First-principles data

formula	space group	method	remark	result	experiment
K2Mn(SO4)2·2H2O	P-1	DFT (PBEsol)	in its own antiferromagnetic order	magnetic moment per atom 0.00 μ_B/atom	-
RuIn3	P42/mnm	vdW-DF2	-	unit cell dimension a 7.313 Å; c-axis lattice parameter 7.654 Å	a = 7.003, c = 7.247 Å (diffraction)
magnesite (MgCO3)	R-3c	HSE06+D3	-	enthalpy of formation -2.17 eV/atom	formation enthalpy = -1112.9 kJ/mol, or -2.3069 eV/atom (298 K)
rock-salt EuTe	Fm-3m	B3LYP	-	compression modulus 32 GPa	bulk modulus = 35.7 GPa (77.6 K)
RbBa2P5O15	Pc	MS2	-	enthalpy of formation -2.54 eV/atom	-
InCl3	C2/m	hybrid DFT (HSE06)	-	computed smallest direct band-gap energy Eg,dir 5.22 eV	-
Tl4PbTe3	I4/mcm	DFT (LDA)	-	atomic volume 30.0 Å³ per atom	volume = 31.96 Å³/atom (diffraction)
chalcopyrite ZnSiAs2	I-42d	PBE0	-	computed smallest direct band-gap energy Eg,dir 2.42 eV	smallest direct gap = 2.13 eV (chalcopyrite, 298 K)